Cd₂ZnS₃ (space group Imm2) by r2SCAN → cell volume per atom 23.2 A^3/atom
hexagonal BaAl2O4 (space group P63) by r2SCAN → cell volume per atom 14.9 A^3/atom [measured: volume = 14.95 Å³/atom (diffraction)]
K₂P (space group R-3m) by r2SCAN → cell volume per atom 31.1 A^3/atom
barium disilicide (space group P6/mmm) by r2SCAN → cell volume per atom 25.2 A^3/atom [measured: volume = 26.87 Å³/atom (diffraction)]
Th₂GeI₂ (space group R-3m) by r²SCAN+D4 → cell volume per atom 35.2 A^3/atom
Cu₂TiTe₃ (space group C2/m) by r2SCAN → cell volume per atom 23.7 A^3/atom [measured: volume = 23.34 Å³/atom (diffraction)]
Li₂Cd₃O₄ (space group C2/m) by r2SCAN → cell volume per atom 12.3 A^3/atom
TbNiGe₃ (space group Cmmm) by r2SCAN → cell volume per atom 17.9 A^3/atom
Sc₃CrO₆ (space group R-3) by HSE06 → cell volume per atom 11.3 A^3/atom
RbLiSe (space group P4/nmm) by r²SCAN+rVV10 → cell volume per atom 26.0 A^3/atom
schafarzikite-type zinc antimonite by r²SCAN+rVV10 → cell volume per atom 15.2 A^3/atom [measured: volume = 15.28 Å³/atom (diffraction)]
Sm₃OSF₅ (space group Pm) by r2SCAN → cell volume per atom 14.9 A^3/atom